| crystal | space group | case | experimental value | theory | remark | result |
|---|---|---|---|---|---|---|
| rutile RuO2 | - | +1% strain applied along the [001] axis | - | WC | - | D(E) averaged from about 0.2 eV below to about 0.2 eV above EF 0.550 states/eV per atom; strain energy 1.398 meV atom⁻¹; longitudinal stress in uniaxial tension (+) or compression (−) 4.324 GPa |
| Mo2SbP | P-6m2 | - | - | DFT-PBEsol | - | D(E) averaged from about 0.2 eV below to about 0.2 eV above EF 0.607 states/eV per atom; average Fermi velocity 4.721 10⁵ m/s; Hill shear modulus 104.4 GPa; VRH-averaged elastic modulus E 265.2 GPa; elastic tensor component C11 271.5 GPa; elastic tensor component C12 112.0 GPa |
| SnCu | P63/mmc, #194 | cell parameters taken from AlCu | - | DFT-PBEsol | - | D(E) averaged from about 0.2 eV below to about 0.2 eV above EF 0.433 states/eV per atom; average Fermi velocity 8.961 10⁵ m/s; direction-averaged ωp 10.47 eV; ab-plane unscreened plasma frequency 11.54 eV; bare c-axis plasma frequency ωp,c 7.907 eV; ρ0λ averaged over transport directions 5.671 10⁻¹⁶ Ω m² |
| WMoN | R3m | - | - | PW91 | - | D(E) averaged from about 0.2 eV below to about 0.2 eV above EF 0.547 states/eV per atom; average Fermi velocity 4.034 10⁵ m/s |
| TaWTi2 | Fm-3m | - | - | DFT-PBEsol | - | D(E) averaged from about 0.2 eV below to about 0.2 eV above EF 1.770 states/eV per atom; average Fermi velocity 4.033 10⁵ m/s; Hill shear modulus 36.99 GPa; VRH-averaged elastic modulus E 103.9 GPa; elastic tensor component C11 219.3 GPa; elastic tensor component C12 160.8 GPa |
| tetragonal TiH2 | - | at 2.5 gigapascals | - | DFT-r2SCAN | - | D(E) averaged from about 0.2 eV below to about 0.2 eV above EF 0.316 states/eV per atom; average Fermi velocity 2.894 10⁵ m/s; direction-averaged ωp 3.300 eV; ab-plane unscreened plasma frequency 3.229 eV; bare c-axis plasma frequency ωp,c 3.438 eV; ρ0λ averaged over transport directions 15.86 10⁻¹⁶ Ω m² |
| alpha-Sn | Fd-3m, #227 | -1.6% strain applied along the [110] axis | - | AM05 | - | D(E) averaged from about 0.2 eV below to about 0.2 eV above EF 0.065 states/eV per atom; strain energy 1.455 meV atom⁻¹; longitudinal stress in uniaxial tension (+) or compression (−) -0.849 GPa |
| Li2RhAl | F-43m | on the lattice of Li2AgAl | - | LDA (VWN) | - | D(E) averaged from about 0.2 eV below to about 0.2 eV above EF 0.371 states/eV per atom; average Fermi velocity 7.074 10⁵ m/s |
| B1 ZrN | - | +3.6% biaxial (001) strain at constant perpendicular cell length | ZrN (Fm-3m): plasma energy = 7.66 eV (film, 295 K, Drude-Lorentz fit to published optical spectra), plasma energy = 7.35 eV (film, 295 K, Drude-Lorentz fit to published optical spectra) | DFT-PBEsol | - | D(E) averaged from about 0.2 eV below to about 0.2 eV above EF 0.348 states/eV per atom; average Fermi velocity 9.695 10⁵ m/s; direction-averaged ωp 8.419 eV; ab-plane unscreened plasma frequency 8.290 eV; bare c-axis plasma frequency ωp,c 8.673 eV; ρ0λ averaged over transport directions 6.975 10⁻¹⁶ Ω m² |
| MoPt2 | Immm | - | - | MS2 | - | D(E) averaged from about 0.2 eV below to about 0.2 eV above EF 0.605 states/eV per atom; average Fermi velocity 5.400 10⁵ m/s |
| Pt2Ga3 | P-3m1, #164 | - | - | DFT-r2SCAN | - | D(E) averaged from about 0.2 eV below to about 0.2 eV above EF 0.228 states/eV per atom; direction-averaged ωp 5.451 eV; ab-plane unscreened plasma frequency 6.013 eV; bare c-axis plasma frequency ωp,c 4.101 eV; ρ0λ averaged over transport directions 15.26 10⁻¹⁶ Ω m²; ρλ figure of merit for basal-plane transport 12.72 10⁻¹⁶ Ω m² |
| Hf2Pd | I4/mmm, #139 | +1% biaxial (001) strain at constant perpendicular cell length | - | PBE+SOC | - | D(E) averaged from about 0.2 eV below to about 0.2 eV above EF 0.601 states/eV per atom; average Fermi velocity 4.738 10⁵ m/s |
| AuAg2Ga | P-6m2 | - | - | DFT (LDA) | doubtful | D(E) averaged from about 0.2 eV below to about 0.2 eV above EF 0.309 states/eV per atom; average Fermi velocity 8.362 10⁵ m/s |
| TiGa2 | I4/mmm, #139 | - | - | DFT-PBEsol | - | D(E) averaged from about 0.2 eV below to about 0.2 eV above EF 0.535 states/eV per atom; average Fermi velocity 4.581 10⁵ m/s; direction-averaged ωp 5.086 eV; ab-plane unscreened plasma frequency 5.457 eV; bare c-axis plasma frequency ωp,c 4.249 eV; ρ0λ averaged over transport directions 11.47 10⁻¹⁶ Ω m² |
| ZrWN | P3m1, #156 | - | - | LDA (VWN) | - | D(E) averaged from about 0.2 eV below to about 0.2 eV above EF 0.313 states/eV per atom; average Fermi velocity 6.278 10⁵ m/s |
| MoSiC2 | R3m | - | - | DFT-PBE | - | D(E) averaged from about 0.2 eV below to about 0.2 eV above EF 0.389 states/eV per atom; average Fermi velocity 3.072 10⁵ m/s |